Calculated properties

According to SevenNet-0 (machine-learned potential), NaCuZrO3 (Cmcm) has a volume of 14.7 A^3/atom. According to DFT-PBEsol, B2 TiRu (Pm-3m) (-1.5% strain applied along the [111] axis) has a DOS near EF (about ±0.2 eV) of 0.263 states/eV per atom, a mean carrier speed at the Fermi energy of 6.946 10⁵ m/s, a strain energy per atom of 2.675 meV per atom and a uniaxial tensile stress (negative in compression) of -3.902 GPa. At the DFT-PBEsol level, hexagonal GdCu2Al3 (P6/mmm) shows a C13 of 63.56 GPa, a C33 of 211.6 GPa, a C44 of 82.46 GPa, a highest spin moment of any atom of 7.001 μ_B, a Poisson's ratio (Voigt–Reuss–Hill average) of 0.217 and a polycrystalline longitudinal sound velocity of 5.710 km/s. According to DFT-HSE06, AlB2-type zirconium diboride (+2% strain applied along the [0001] axis) has a calculated bandgap energy of 0.00 eV. At the DFT-r2SCAN level, orthorhombic CoFe2Ni5 (Cmmm) shows a magnetization M of 1.38 μB/atom. At the DFT-PBEsol level, orthorhombic Co3Ni3Cu2 (Pmn2_1) shows an a-axis length of 8.058 Å, a b-axis lattice constant of 4.965 Å, a cell parameter along the c axis of 4.249 Å, a crystal density of 9.379 g cm⁻³, a ⟨dNN⟩ of 2.435 Å and a shortest Ni–X distance (X in the first shell) of 2.432 Å. According to DFT-r2SCAN, monoclinic RuCuAl4 (C2/m) (-3% strain applied along the [100] axis) has a DOS near EF (about ±0.2 eV) of 0.188 states/eV per atom, a strain energy per atom of 9.227 meV per atom and a uniaxial tensile stress (negative in compression) of -7.086 GPa. According to DFT-HSE06, wurtzite cadmium selenide has a conduction-band effective mass of 0.11 m₀. Experiment gives it an electron mass of 0.13 m_e (mean value). According to DFT-r2SCAN, orthorhombic BaSn2 (Pnma) has a crystal density of 5.563 g cm⁻³, a ⟨dNN⟩ of 3.168 Å, an a-axis length of 9.791 Å, a b-axis lattice constant of 7.320 Å, a cell parameter along the c axis of 12.49 Å and a mean distance between the tin site and the 3 closest atoms of 2.948 Å. At the BEEF-vdW level, Hf3PdCoCuAl3 (P-6) shows a volume of 16.5 A^3/atom. According to DFT-r2SCAN, 87R-SiC (R3m) (+1.6% biaxial strain in the (0001) plane) has a volume of 10.6 A^3/atom. When unstrained SiC (R3m) is measured, the volume is 10.36 Å³/atom (diffraction). At the DFT-PBEsol level, rhombohedral Y6MoO12 (R-3) shows an εs of 27.4.